Measurements on unstrained YCl3 (C2/m) find a density of 2.67 g/cm³. r2SCAN meta-GGA predicts that YCl3 (P63/m) (-2.4% uniaxial strain along [0001]) has a unit-cell edge length a of 7.651 angstrom, a c of 3.861 angstrom, a ρ$_{calc}$ of 3.313 g/cm^3, a mean NN distance of 2.738 angstrom, a shortest Y nearest-neighbour distance of 2.738 angstrom and a longest Y–neighbour distance in the first coordination sphere of 3.087 angstrom. DFT (PBE) gives Sc$_2$SSe$_2$ (P$\bar{6}$m2) a volume of 25.4 A^3/atom. BLYP gives rutile SnO2 (P42/mnm) (+3.6% biaxial strain in the (001) plane) a lowest optical phonon frequency at Γ (imaginary shown as negative) of 112.6 1/cm. HSE06 hybrid DFT predicts that Na2AgBi3S6 (C2/m) (+0.5% biaxial strain in the (001) plane) (remark: doubtful: the step to a band edge, which was taken from another method's bands, may not hold here) has a calculated energy gap of 1.58 eV. TPSS predicts that ordered Hf$_{1.5}$Zr$_{0.5}$N (Amm2) has a calculated energy gap of 0.00 eV. Experimentally, C (Fd-3m) has a smallest direct gap of 7.5 eV (diamond, approximate). HSE06 hybrid DFT gives C (Fd-3m) a calculated minimum vertical band gap of 7.002 eV. In experiments on Mn2Sb (P4/nmm), the volume is 18.17 Å³/atom (diffraction). PET-OMat-S (machine-learned potential) gives Mn$_2$Sb (P4/nmm) (remark: not the ground state) a volume of 16.8 A^3/atom. r2SCAN+rVV10 predicts that ScLaBiFeO$_6$ (R3) has a largest local magnetic moment (spin contribution) of 4.084 Bohr magnetons. WC gives YAl$_3$N$_4$ (Pm$\bar{3}$m) (same cell size and shape as ScAl$_3$N$_4$) a calculated minimum vertical band gap of 1.499 eV. MACE-MPA-0 (machine-learned potential) gives TiWAl$_4$ (Amm2) (ε_[001] = +2%, uniaxial) a volume of 15.3 A^3/atom. r2SCAN+D4 gives Li$_3$Ag (Fm$\bar{3}$m) an average DOS within approximately ±0.2 eV of the Fermi level of 0.347 states/eV per atom and an average electron speed at the Fermi level of 8.116 10⁵ m/s. PET-OMat-S (machine-learned potential) predicts that Fe$_2$NiSn (Ama2) has an E$_f$ of -0.02 eV/atom.